Benchmark for Y(OH)3 (P63/m)

Formation energy
- measured: -339.5 kcal/mol, or -2.103 eV/atom (formation enthalpy, 298 K)
- measured: -338 kcal/mol, or -2.09 eV/atom (formation enthalpy)
- measured: -1435 kJ/mol, or -2.125 eV/atom (formation enthalpy, 298 K)
- measured: -1413 kJ/mol, or -2.092 eV/atom (formation enthalpy, 298 K)
- calculated, GGA-PBE: -1.938 eV/atom
- calculated, LDA: -2.298 eV/atom
- calculated, MACE-MPA-0 (machine-learned potential): -2.103 eV/atom

Lattice constant a
- measured: 6.261 Å
- calculated, LDA: 6.133 Å

Volume
- measured: 8.59 Å³/atom (diffraction)
- calculated, GGA-PBE: 8.89 Å³/atom
- calculated, MACE-MPA-0 (machine-learned potential): 8.826 Å³/atom
- calculated, LDA: 8.036 Å³/atom